Computed values

K1 O6 Ti2 Y1 (Amm2); SevenNet-l3i5 (machine-learned potential); volume: 12.2 Å³/atom
B8 ferrous oxide, +3% uniaxial deformation along [11-20]; DFT-PBEsol; computed band gap: 0.00 eV
Al6 La1 (P4/nbm); DFT-PBEsol; unit cell dimension a: 5.959 Å; cell length c: 7.972 Å; ρ: 3.529 g cm⁻³; ⟨d_NN⟩: 2.677 Å
Sc4Y3N7 (C2/m); PET-OMat-S (machine-learned potential); B_0: 169 GPa
CsCl-type cesium iodide; DFT (LDA); volume: 42.9 Å³/atom; vs measured: volume = 47.62 Å³/atom (diffraction)
Cu1 Nb1 O3 (R-3c), -3.6% uniaxial deformation along [1-100]; DFT (LDA); volume: 10.6 Å³/atom; vs measured: unstrained Cu1 Nb1 O3 (C2/m): volume = 13.54 Å³/atom (diffraction)
La2 O6 Ru1 V1 (P4/mmm), under 7.5 GPa; DFT-PBE; volume: 11.8 Å³/atom
Ge2 Si1 Sn1 (Fmm2), under biaxial strain of +1% in the (001) plane; PET-OMAD-S (machine-learned potential); volume: 26.5 Å³/atom